Computed values

formula  space group  case  functional  remark  result  observed
monoclinic BaGa₂O₄  P2₁  on the lattice of SrGa2O4  AM05  -  computed Eg 3.55 eV  -
monoclinic GaSeBr  P2₁/m  -  r2SCAN+D3(BJ)  -  ρ 4.471 g cm⁻³; mean nearest-neighbour distance 2.333 Å; lattice parameter a 5.684 Å; lattice constant b 3.823 Å; unit-cell parameter c 7.816 Å; conventional unit cell angle β 90.92 degrees  GaSeBr (phase not stated): density = 3.96 g/cm³
Rh10ZnCd  I4/mmm  -  SOGGA  -  heat of formation -0.02 eV per atom  -
cubic Ni₇Au  Fm-3m  -  r²SCAN  -  softest optical mode frequency at q = 0 (negative if unstable) 104.0 cm^-1  -
monoclinic Rb₂SnF₂Cl₄  C2/m  -  PET-MAD-S 1.6 (machine-learned potential)  -  heat of formation -2.15 eV per atom  -
monoclinic Ba₂Co₃IrCu₂  Pm  -  r2SCAN+rVV10  doubtful: it includes the strain energy of another functional's geometry  enthalpy of mixing ΔH_mix from the R3m end members BaIr₂Cu and BaCo₂Cu -40.07 meV per atom  -
orthorhombic Mg₂SO  Cmmm  +1.8% shear strain between [010] and [100]  GGA-PBEsol  without LO-TO splitting  highest optical phonon frequency at Γ 535 cm^-1  -
orthorhombic B₄AlSb₃As₂  Imm2  -  SevenNet-0 (machine-learned potential)  -  incompressibility 96 GPa  -
Y2Pt3AuAl2  P3m1  -  GGA-PBEsol  -  heat of formation -1.08 eV per atom  -
CaPdGa2Sn  Fmm2  -  WC  -  electronic DOS in a window of about ±0.4 eV centered on the Fermi energy 0.335 states/eV per atom  -
Cs2LiRhCl6  P-3m1  -  vdW-DF3-opt2  -  heat of formation -1.69 eV per atom  -
BeZn4SeTe4  Imm2  +1% biaxial strain in the (100) plane  PBEsol+U  -  computed min. direct gap 1.450 eV  -
Tl2H2I3Br  Fmm2  -  AFQMC  -  E_coh 2.302 eV per atom  -
orthorhombic Ga₄P₃Sb  Amm2  -  r²SCAN  -  volume per atom 22.3 Å³/atom  -
K2ZnF4  I4/mmm  -  PET-MAD-S 1.6 (machine-learned potential)  -  heat of formation -2.90 eV per atom  -
Nd2PtCu  Amm2  -  r2SCAN+SOC  -  electronic DOS in a window of about ±0.2 eV centered on the Fermi energy 1.450 states/eV per atom; largest single-site spin moment (m_max) 2.991 Bohr magnetons; maximum absolute local orbital moment 0.652 Bohr magnetons  -
Zr3S3Se2Te  P3m1  -2.4% biaxial strain in the (0001) plane, other dimensions held  HSE06+D3(BJ)  -  computed Eg 0.00 eV  -
hexagonal Nb₃C₂As  P6₃/mmc  -  r²SCAN  -  electronic DOS in a window of about ±0.4 eV centered on the Fermi energy 0.494 states/eV per atom  -
hexagonal Ti₂MoCu₆  P6/mmm  -  GGA-PBEsol  -  C33 331.5 GPa; C44 54.98 GPa; νH 0.295; polycrystalline longitudinal sound velocity 5.846 km/s; aggregate shear-wave velocity VS 3.150 km/s; Debye characteristic temperature from elastic data 449.3 K  -
monoclinic MgZnHgO₃  P2/m  +1% uniaxial strain along [001]  HSE  -  computed Eg 2.13 eV  -
rhombohedral Zr₃O  R-3c  -  r²SCAN  -  lattice parameter a 5.657 Å; unit-cell parameter c 15.58 Å; ρ 6.684 g cm⁻³; mean nearest-neighbour distance 2.270 Å  a = 5.63, c = 15.592 Å (diffraction)
orthorhombic Mg₃ZnO₄  Pmm2  +1.5% biaxial strain in the (001) plane  GGA-PBEsol  -  volume per atom 11.3 Å³/atom  -
tetragonal CaCuO₂  P4/mmm  -  MACE-MPA-0 (machine-learned potential)  -  softest optical mode frequency at q = 0 (negative if unstable) 104.7 cm^-1  -
cubic VIr₇  Fm-3m  -  r²SCAN  -  volume per atom 14.0 Å³/atom  -